Computed values

With rev-vdW-DF2, we obtain for PtSnTiS6 (R3, #146) a volume of 20.7 Å³/atom.
Calculations on ZnSr2Ba2 (I4/mmm, #139) (+2.25% uniaxial strain along [100]) with AM05 yield a volume of 40.7 Å³/atom.
With PBEsol, we obtain for UCuSb (P63/mmc) (remark: doubtful: this method may have relaxed the cell to another structure than the given one) a volume of 19.2 Å³/atom.
Calculations on Al6AgCo (R-3, #148) with HSE06 yield a volume of 18.4 Å³/atom.
Calculations on UNaO4 (R-3m, #166) (+3.6% biaxial strain in the (0001) plane) with HSE12s yield a volume of 13.6 Å³/atom. Experiment gives unstrained UNaO4 (R-3m) a volume of 13.28 Å³/atom (diffraction).
With HSE06+D3, we obtain for SbNO2F6 (Cmmm, #65) (at 4 GPa) (remark: doubtful: two programs disagree under rev-vdW-DF2) a volume of 12.0 Å³/atom.
Calculations on Sn2WS4Se2 (P-6m2, #187) with rev-vdW-DF2 yield a volume of 22.7 Å³/atom.
Calculations on Ni2CoLa6Ba3 (P-31m, #162) with HSE06 yield a volume of 38.7 Å³/atom.